{"compound": "calcium palladium nitride (Ca₄PdN₂)", "space_group": "Cmcm", "method": "DFT (PBEsol)", "remark": "doubtful", "computed max. energy gap near EF [eV]": 0.633, "computed gap between the highest occupied and lowest unoccupied levels [eV]": 0.633}
{"compound": "indium aluminum arsenide (InAl₅As₆)", "space_group": "C2", "system": "(1 0 0) surface plane, 12.2 Å thick layer", "method": "DFT (PBEsol)", "specific surface energy [J/m²]": 0.80}
{"compound": "La₂CuSbS₅", "space_group": "Ima2", "system": "substitutional Hg on the Sb site, 1 out of 4", "method": "HSE06 hybrid DFT", "computed max. energy gap near EF [eV]": 1.540, "computed gap between the highest occupied and lowest unoccupied levels [eV]": 0.000, "expt.": "undoped La2CuSbS5 (Ima2): band gap = 2.06 eV"}
{"compound": "SiO₂", "space_group": "Cmc2₁", "system": "neutral O monovacancy (site 1 of 5), 24-atom supercell", "method": "HSE06 hybrid DFT", "average displacement of first-nearest-neighbor atoms away from the defect site [Å]": -0.309, "maximum change in position of a host atom [Å]": 0.777}
{"compound": "Nb₄SnC₂S", "space_group": "P6̄m2", "system": "(112̄0) surface plane, 6.5 Å thick layer", "method": "r2SCAN meta-GGA", "average nearest-neighbor distance ⟨dNN⟩ [Å]": 2.281, "vertical distance between the film's topmost and bottommost nuclei [Å]": 5.490, "minimum interatomic distance [Å]": 2.091}
{"compound": "BaZnCl4", "space_group": "Pbcn", "system": "neutral Cl interstitial, 24-atom cell, from the pure elements", "method": "r2SCAN+D4", "remark": "doubtful: it includes the strain energy of another functional's geometry", "formation energy [eV]": 0.71}
{"compound": "lithium iron oxide (LiFeO₃)", "space_group": "Pnna", "system": "(1 0 0) surface plane, 7.1 Å thick layer", "method": "r2SCAN meta-GGA", "remark": "not the ground state", "E_vac − E_VBM [eV]": 7.06}
{"compound": "BaSrMg₁₂Zn₈ intermetallic", "space_group": "P6̄m2", "method": "DFT (PBEsol)", "cell volume per atom [Å³ per atom]": 21.1}
{"compound": "potassium thallium telluride (KTlTe₂)", "space_group": "I4/mcm", "system": "substitutional Pb on the Tl site, 1 out of 8", "method": "MACE-MPA-0 (machine-learned potential)", "substitution energy E_sub [eV]": 0.06}
{"compound": "Pt₃TeSSe₄", "space_group": "P3m1", "system": "substitutional Bi on the Te site, 1 out of 4", "method": "HSE06+D3(BJ)", "near-Fermi-level density of states (DOS, window half-width ≈ 0.4 eV) [states/eV per atom]": 0.134}
{"compound": "Mg5Y", "space_group": "R32", "method": "LAK", "near-Fermi-level density of states (DOS, window half-width ≈ 0.4 eV) [states/eV per atom]": 0.531}
{"compound": "Ti₂CrCN₂", "space_group": "I4mm", "system": "neutral native N interstitial, pure-element reservoirs, 30-atom supercell", "method": "r2SCAN meta-GGA", "remark": "not the ground state", "formation energy [eV]": 3.43}
{"compound": "indium lead fluoride (In₂PbF₄)", "space_group": "I4/mmm", "system": "freestanding sheet, 4-layer", "method": "DFT-LDA", "electron affinity χ [eV]": 3.94}
{"compound": "TiNbTa₈Mo₂ intermetallic", "space_group": "P1̄", "method": "WC", "computed Eg [eV]": 0.00}
{"compound": "rock-salt TiC", "system": "substitutional As on the Ti site, 1 out of 16", "method": "DFT (PBEsol)", "substitution energy E_sub [eV]": 6.75}
{"compound": "LaIrSbO", "space_group": "P4/nmm", "system": "(1 0 0) surface plane, 12.6 Å thick layer", "method": "r2SCAN meta-GGA", "near-Fermi-level density of states (DOS, window half-width ≈ 0.2 eV) [states/eV per atom]": 0.262}